Computed values

inverse perovskite BaF<sub>3</sub>Li / DFT-HSE06 / computed E<sub>g</sub>^dir 8.75 eV [experiment: band gap = 9.8 eV]
CsNiF5 in Immm / DFT-HSE06 / computed E<sub>g</sub>^dir 1.98 eV
Cs<sub>2</sub>H<sub>4</sub>Pd in P4<sub>2</sub>/mnm, No. 136 / r2SCAN+rVV10 / computed E<sub>g</sub>^dir 3.13 eV
Cl<sub>3</sub>La<sub>2</sub>N in Ibam, No. 72 / DFT-HSE06 / computed E<sub>g</sub>^dir 4.47 eV
As<sub>2</sub>GeS in Pmn2<sub>1</sub>, No. 31 / DFT-HSE06 / computed E<sub>g</sub>^dir 0.95 eV
GeLi<sub>2</sub>MgO<sub>4</sub> in Pmn2<sub>1</sub>, No. 31 / DFT-HSE06 / computed E<sub>g</sub>^dir 5.81 eV [experiment: band gap = 5.47 eV (orthorhombic Pmn2_1, powder, 300 K, diffuse reflectance spectroscopy)]
O<sub>4</sub>SnTi in I-4m2, No. 119 / DFT-HSE06 / computed E<sub>g</sub>^dir 4.34 eV
benitoite (BaO<sub>9</sub>Si<sub>3</sub>Ti) / DFT-HSE06 / computed E<sub>g</sub>^dir 5.11 eV
B<sub>2</sub>F<sub>7</sub>Rb in P-1, No. 2 / DFT-HSE06 / computed E<sub>g</sub>^dir 10.59 eV
MoO<sub>3</sub>·H<sub>2</sub>O in Cmc2<sub>1</sub>, No. 36 / r2SCAN+rVV10 / computed E<sub>g</sub>^dir 1.91 eV
BiF<sub>6</sub>NaRb<sub>2</sub> in Fm-3m, No. 225 / DFT-HSE06 / computed E<sub>g</sub>^dir 6.45 eV / volumetric mass density 4.59 g/cm³ / formation energy ΔE<sub>cp</sub> relative to the most competing phases 11 meV/atom
AgBr<sub>2</sub>Na in P4/mmm, No. 123 / DFT-HSE06 / computed E<sub>g</sub>^dir 3.87 eV
BiBrCl<sub>2</sub> in Immm, No. 71 / DFT-HSE06 / computed E<sub>g</sub>^dir 2.34 eV
Ba<sub>3</sub>PbS<sub>4</sub> in Pm-3m, No. 221 / r2SCAN+rVV10 / computed E<sub>g</sub>^dir 1.99 eV
Ba<sub>3</sub>HfO<sub>5</sub> in Pmm2, No. 25 / DFT-HSE06 / computed E<sub>g</sub>^dir 4.21 eV
SnWO4 in Pc / DFT-HSE06 / computed E<sub>g</sub>^dir 3.40 eV [experiment: SnWO4 (β, cubic, P213): band gap = 2.6 eV]
half-Heusler PtSbSc / HSE06+D3 / computed E<sub>g</sub>^dir 1.79 eV / volumetric mass density 9.90 g/cm³ / formation energy ΔE<sub>cp</sub> relative to the most competing phases -273 meV/atom
ThTe2Br2 in P-1 / DFT-HSE06 / computed E<sub>g</sub>^dir 2.01 eV
P<sub>2</sub>Se<sub>6</sub>Sn<sub>2</sub> in R-3, No. 148 / HSE06+D3 / computed E<sub>g</sub>^dir 1.66 eV / computed electronic band gap E<sub>g</sub> with SOC included 1.36 eV / volumetric mass density 4.98 g/cm³ / formation energy ΔE<sub>cp</sub> relative to the most competing phases 52 meV/atom [experiment: P2Se6Sn2 (phase not stated): density = 5.08 g/cm³ (monoclinic); P2Se6Sn2 (Pc): band gap = 2.0 eV (77 K)]
2H-LiNbSe<sub>2</sub> / DFT-HSE06 / computed E<sub>g</sub>^dir 1.69 eV
RhSCl in Pmmn / DFT-HSE06 / computed E<sub>g</sub>^dir 0.90 eV
KTlF2 in P4mm / DFT-HSE06 / computed E<sub>g</sub>^dir 3.83 eV
Ag<sub>2</sub>Cd<sub>5</sub>In<sub>4</sub>Se<sub>12</sub> in I222, No. 23 / DFT-HSE06 / computed E<sub>g</sub>^dir 1.38 eV
Cl<sub>6</sub>F<sub>2</sub>NbW in Imm2, No. 44 / r2SCAN+rVV10 / computed E<sub>g</sub>^dir 0.39 eV